First-principles data

## Al2 Ga1 N4 Sc1 in Cm
DFT-HSE06 results
calculated band-gap energy: 3.3 eV

## Ge1 O4 Si1 in I41md
HSE06@PBE results
calculated band-gap energy: 5.0 eV

## Ni2 Pd4 Si3 in Amm2, (010) surface plane, 15.9 Å thick layer
DFT-PBEsol results
calculated band-gap energy: 0.0 eV

## WSSe in Cm
r2SCAN+rVV10 results
calculated band-gap energy: 1.1 eV
observed: WSSe (P3m1): optical gap = 1.9 eV (film, 1 layer, 0 K, photoluminescence)

## CuPt-ordered InGaSb2, (11-20) surface plane, 9.1 Å thick layer
DFT-PBE results
calculated band-gap energy: 0.6 eV
observed: bulk Ga0.5In0.5Sb (alloy, F-43m): band gap = 0.34 eV

## rhombohedral tungsten disulfide, free-standing 2D crystal, layer number N = 1
HSE06@PBE results
calculated band-gap energy: 2.5 eV
observed: WS2 (R3m): optical gap = 2.0 eV (nanostructure, 1 layer, 295 K, photoluminescence)

## beta-diplatinum silicide
DFT-r2SCAN results
calculated band-gap energy: 0.0 eV

## Ni1 Pt1, (100) surface slab, ~9 Å thick ({111} of the parent cubic lattice)
DFT-PBE results
calculated band-gap energy: 0.0 eV

## In1 K1 S2 in I-42d, (110) surface plane, 5.1 Å thick layer
DFT-PBEsol results
calculated band-gap energy: 2.8 eV

## N3 Ta2 V1 in P-6
DFT-r2SCAN results
calculated band-gap energy: 0.0 eV

## Co1 Nb4 Si1 in P4/mcc, (101) surface plane, 3.9 Å thick layer
DFT-PBEsol results
calculated band-gap energy: 0.0 eV
observed: bulk Co1 Nb4 Si1 (P4/mcc): band gap = 0 eV (a metal, no gap)

## Cs1 F6 Rb1 Ti1 in P3m1
DFT-PBEsol results
calculated band-gap energy: 5.0 eV

## rock-salt CsCl in Fm-3m, (110) surface, 17.5 Å film
HSE06+D3(BJ) results
calculated band-gap energy: 5.3 eV
observed: bulk CsCl (Pm-3m): band gap = 8.4 eV (approximate, exciton absorption not clearly separated, optical absorption)

## indium nitride, (110) surface slab, around 8 Å in thickness
HSE03 results
calculated band-gap energy: 0.0 eV

## monoclinic HfO2 in P21/c, (001) surface, 7.9 Å film
HSE06@PBE results
calculated band-gap energy: 6.1 eV
observed: bulk HfO2 (monoclinic, P21/c): band gap = 6.0 eV (approximate)

## Ba2 O6 Sn1 Ti1 in P4/mmm
DFT-PBE results
calculated band-gap energy: 1.8 eV

## Hf1 Pt1 Si1 in Pnma
HSEsol results
calculated band-gap energy: 0.0 eV

## Li1 Sc1 in P4/nmm, (100) surface plane, 4.8 Å thick layer
BLYP results
calculated band-gap energy: 0.0 eV

## TiFeSb4 in I422
DFT-PBE results
calculated band-gap energy: 0.0 eV

## Br2 Cs2 I4 Sn1 in Imm2
HSEsol results
calculated band-gap energy: 1.3 eV
observed: Br2 Cs2 I4 Sn1 (alloy, Fm-3m): band gap = 1.4 eV (film, from diffuse reflectance spectra)

## CuAu-type NaBi, (101) surface plane, 11.3 Å thick layer
LDA+SOC results
calculated band-gap energy: 0.0 eV
observed: bulk NaBi (L1_0, P4/mmm): band gap = 0 eV (a metal, no gap)

## Al5PAs3Sb in R3m
PBE+D3(BJ) results
calculated band-gap energy: 0.5 eV

## Al2PAs in P-4m2, (100) surface, 17.9 Å film
DFT (LDA) results
calculated band-gap energy: 1.0 eV

## Pb4 S3 Sn1 Te2 in I4mm, (010) surface plane, 12.5 Å thick layer
r2SCAN+rVV10 results
calculated band-gap energy: 0.6 eV